Task: estimate the HSE06 hybrid DFT result for Cl₉Mn₂NiTl₃ (P-3m1).
Answer: calculated least direct gap 3.72 eV and calculated band gap with spin-orbit coupling 3.70 eV

Task: estimate the HSE06 hybrid DFT result for P₄SiSr₄ (P4₂/nmc).
Answer: calculated least direct gap 1.23 eV and calculated band gap with spin-orbit coupling 1.23 eV

Q: What does HSE06 hybrid DFT give for Ba3Sn2 (P43212)?
A: The calculated least direct gap is 0.92 eV, the calculated band gap with spin-orbit coupling is 0.71 eV and the calculated least direct gap with spin-orbit coupling is 0.86 eV.

Q: What does HSE06 hybrid DFT give for Cl₆Cs₂INi (I4/mmm)?
A: The calculated least direct gap is 0.17 eV.

Q: What does HSE06 hybrid DFT give for Mg₂Pd₃Sb₃Ta (Cc)?
A: The calculated least direct gap is 0.85 eV, the calculated band gap with spin-orbit coupling is 0.60 eV and the calculated least direct gap with spin-orbit coupling is 0.83 eV.

Task: estimate the r2SCAN+U+rVV10 result for CrF₆Hg₃O₂ (C2/m).
Answer: calculated least direct gap 0.98 eV and calculated band gap with spin-orbit coupling 0.90 eV

Q: What does r2SCAN+rVV10 give for PoRb₈Sb₂ (Immm)?
A: The calculated least direct gap is 0.74 eV and the calculated band gap with spin-orbit coupling is 0.58 eV.

Q: What does r2SCAN+rVV10 give for C₁₂H₃₀Cl₃CoN₆ (R-3)?
A: The calculated least direct gap is 2.62 eV.

Task: estimate the HSE06 hybrid DFT result for Ag₂CaGeSe₄ (I222).
Answer: calculated least direct gap 0.72 eV, calculated band gap with spin-orbit coupling 0.62 eV and calculated least direct gap with spin-orbit coupling 0.72 eV

Task: estimate the HSE06 hybrid DFT result for Br₆LaLi₂Tl (R3).
Answer: calculated least direct gap 4.71 eV, calculated band gap with spin-orbit coupling 4.38 eV and calculated least direct gap with spin-orbit coupling 4.40 eV

Task: estimate the HSE06 hybrid DFT result for At₂Eu₂Se (R-3m).
Answer: calculated least direct gap 1.92 eV

Q: What does HSE06 hybrid DFT give for GeSn₂Te₃ (P-3m1)?
A: The calculated least direct gap is 0.28 eV and the calculated band gap with spin-orbit coupling is 0.00 eV.

Q: What does HSE06 hybrid DFT give for Bi₂K₂MgYb (P-4m2)?
A: The calculated least direct gap is 1.15 eV, the calculated band gap with spin-orbit coupling is 0.68 eV and the calculated least direct gap with spin-orbit coupling is 0.71 eV.

Q: What does HSE06 hybrid DFT give for Na2Mn2(C2O4)3·2H2O (P21/c)?
A: The calculated least direct gap is 4.06 eV.

Q: What does HSE06 hybrid DFT give for NpO₆PuSr₂ (P2₁/c)?
A: The calculated least direct gap is 2.44 eV.

Q: What does HSE06 hybrid DFT give for RbIn4Br5 (I4/m)?
A: The calculated least direct gap is 2.26 eV and the calculated band gap with spin-orbit coupling is 2.23 eV.

Q: What does r2SCAN+rVV10 give for AgBiBr₆Cs (C2)?
A: The calculated least direct gap is 0.57 eV and the calculated band gap with spin-orbit coupling is 0.44 eV.

Q: What does GW (G0W0@r2SCAN) give for Bi₃FO₄ (P2/c)?
A: The calculated least direct gap is 4.10 eV, the quasiparticle weight at valence top is 0.77, the quasiparticle weight at conduction bottom is 0.82, the calculated band gap with spin-orbit coupling is 3.69 eV and the calculated least direct gap with spin-orbit coupling is 3.93 eV.

Task: estimate the HSE06 hybrid DFT result for C₂H₂BF₃IN (P2₁/c).
Answer: calculated least direct gap 4.03 eV, calculated band gap with spin-orbit coupling 3.69 eV and calculated least direct gap with spin-orbit coupling 3.83 eV

Q: What does HSE06 hybrid DFT give for H₈MgNa₆ (Fm-3m)?
A: The calculated least direct gap is 4.84 eV and the calculated band gap with spin-orbit coupling is 4.65 eV.

Q: What does r2SCAN+rVV10 give for C₁₀H₁₃ClN₂O₄ (P2₁)?
A: The calculated least direct gap is 2.65 eV.

Q: What does HSE06 hybrid DFT give for C₁₀H₁₂N₂O₁₁S₂U (P-1)?
A: The calculated least direct gap is 4.14 eV, the calculated band gap with spin-orbit coupling is 3.91 eV and the calculated least direct gap with spin-orbit coupling is 3.91 eV.

Q: What does r2SCAN meta-GGA give for TlAlO2 (R32)?
A: The calculated least direct gap is 3.29 eV and the calculated band gap with spin-orbit coupling is 2.73 eV.

Task: estimate the HSE06 hybrid DFT result for HO₈V₃ (P2₁/m).
Answer: calculated least direct gap 3.56 eV and calculated band gap with spin-orbit coupling 3.38 eV

Q: What does HSE06 hybrid DFT give for SrU2S5 (P21/c)?
A: The calculated least direct gap is 1.67 eV.

Q: What does HSE06 hybrid DFT give for NaLiCO₃ (lithium sodium carbonate) (P-6)?
A: The calculated least direct gap is 6.58 eV and the calculated band gap with spin-orbit coupling is 6.54 eV.

Q: What does HSE06 hybrid DFT give for C20H24CuN2O4 (P-1)?
A: The calculated least direct gap is 3.88 eV.

Q: What does HSE06 hybrid DFT give for CuF₈Na₆ (I4/mmm)?
A: The calculated least direct gap is 4.54 eV.

Task: estimate the HSE06 hybrid DFT result for Gd₂N₃Y (P-3m1).
Answer: calculated least direct gap 0.79 eV

In the lab, Ba2In2O5 (Ima2) shows an optical gap of 2.94 eV (at an unstated temperature, by diffuse reflectance spectroscopy, on a polycrystal).
Q: What does HSE06 hybrid DFT give for Ba₂In₂O₅ (barium indate) (I-42m)?
A: The calculated least direct gap is 3.31 eV and the calculated band gap with spin-orbit coupling is 3.01 eV.

Q: What does HSE06 hybrid DFT give for O₅Ru₂ (C2/c)?
A: The calculated least direct gap is 1.18 eV.

Q: What does HSE06 hybrid DFT give for F₆PuTl₂ (P4₂/mnm)?
A: The calculated least direct gap is 3.35 eV.